When L12 AuCu₃ (#221) is calculated with DFT-PBEsol, the formation energy is 0.0 eV per atom. In experiments on it, the formation enthalpy is -29 kJ/mol, or -0.074 eV/atom (320 K).
When BiGa2N3 (P3m1) is calculated with PET-OMat-S (machine-learned potential), the formation energy is 0.0 eV per atom.
When NbH5 (I4/m) is calculated with PBE+D3(BJ), the formation energy is 0.5 eV per atom.
When Ta3Hf3C2N (P3) is calculated with DFT-r2SCAN, the formation energy is -0.9 eV per atom.
We ran DFT-PBEsol on InMo3 (Fm-3m) and found that its formation energy is 0.4 eV per atom.
We ran MACE-MPA-0 (machine-learned potential) on GdScO₃ (#156) and found that its formation energy is -3.5 eV per atom.
When Be₂BiI (#156) is calculated with PBE+D3(BJ), the formation energy is 0.3 eV per atom.
We ran PET-MAD-S 1.6 (machine-learned potential) on LiZnPS₄ (#82) and found that its formation energy is -0.8 eV per atom.
We ran DFT-r2SCAN on VNbCSi (R3m) and found that its formation energy is -0.4 eV per atom.
When CaPbP (#187) is calculated with MACE-MPA-0 (machine-learned potential), the formation energy is -0.3 eV per atom.
We ran LAK on InGa₂Sb₃ (#8) (Cm atomic arrangement with 50% mixed pairs) (remark: doubtful: it includes the strain energy of another functional's geometry) and found that its formation energy is -0.3 eV per atom.
When TlAlF₄ (#123) is calculated with PET-MAD-S 1.6 (machine-learned potential), the formation energy is -3.3 eV per atom.